Simulation summary

| compound | symmetry | method | calculated electronic band gap [eV] | lab value |
|---|---|---|---|---|
| Sr2WO5 | Pnma | hybrid DFT (HSE06) | 4.44 | Sr2WO5 (Pna21): band gap 4.0 eV (powder, UV-vis diffuse reflectance) |